Simulation summary

crystal, symmetry, case, theory, remark, calculated Eg^dir [eV], measured
monoclinic SiGe2N4, P21/m, +1.5% biaxial strain in the (001) plane, GLLB-SC, -, 4.540, -
hexagonal WS2 (tungsten disulphide), P63/mmc, +2.4% biaxial strain in the (0001) plane, optB86b-vdW, -, 1.515, "unstrained WS2 (P63/mmc): smallest direct gap = 2.0 eV (300 K, A exciton transition energy, exciton binding not added)"
tetragonal strontium lead titanium oxide (Sr2PbTi3O9), P4/mmm, at 16 GPa, hybrid DFT (HSE06), -, 3.317, -
zincblende aluminium phosphide, -, -, DFT-PBE, -, 3.072, smallest direct gap = 3.62 eV
TiSiC2, P3m1, at 3 GPa, r²SCANh, -, 2.242, -
Bi2OS2, -, two-dimensional (2D) nanosheet, HSE06@PBE, -, 1.298, -
Al2PAs, R3m, -, PBE0, -, 3.638, -
HfZr3S8, I-42m, -, hybrid DFT (HSE06), -, 1.954, -
4H-tin(IV) selenide, -, -, PBE+D3(BJ), -, 0.527, "SnSe2 (phase not stated): smallest direct gap = 1.97 eV (single crystal, 77 K, allowed direct transitions, n-type, optical absorption)"
K3Cl2Br, Immm, -, PBE+D3(BJ), -, 4.615, -
tetragonal calcium zirconium tin oxide (Ca2ZrSnO6), P4/mmm, on the lattice of Pb2ZrSnO6, GW (G0W0@PBE), -, 3.957, -
In2ClBr, -, sheet, HSE06@PBE, -, 3.135, -
SnWO5, Pm, -, DFT-PBE, -, 1.206, -
rhombohedral indium aluminum nitride (In3AlN4), R3m, -, hybrid DFT (HSE06), -, 1.027, -
ScPb2NbO6, Pmm2, +1% uniaxial strain along [010], mBJ, -, 2.925, "unstrained ScPb2NbO6 (alloy, Pm-3m): band gap = 3.2 eV (optical absorption edge)"
monoclinic magnesium cadmium zinc sulfide (Mg2CdZnS4), Cm, -, HSE06@PBE, -, 3.226, -
SnSi2GeO8, P-4m2, -, HSE03, -, 4.946, -
monoclinic In4Ag2LiNaS8, C2, +4.5% biaxial strain in the (001) plane, HSE06@PBE, -, 1.938, -
monoclinic HfGeSi2O8, Pm, +1.5% biaxial strain in the (010) plane, DFT-PBEsol, -, 1.875, -
rhombohedral silver copper bromide (Ag3CuBr4), R-3m, -, DFT-PBE, doubtful: the gap is so narrow that the bands may be crossed or inverted, 0.054, -
cubic potassium silver aluminum chloride (K2AgAlCl6), Fm-3m, "+1.6% biaxial strain in the (001) plane, other dimensions held", DFT-PBEsol, -, 2.021, -
YIn2Al2N5, Cm, "+2% uniaxial strain along [010], other dimensions held", DFT-PBE, -, 1.323, -
hexagonal indium gallium sulfide (InGaS2), P63mc, -, PBE+D3(BJ), -, 0.999, -
wurtzite zinc telluride, P63mc, -, PBE0@PBE, -, 2.665, "ZnTe (P63mc): band gap = 2.3 eV (nanostructure, micro-photoluminescence of single nanowires at room temperature)"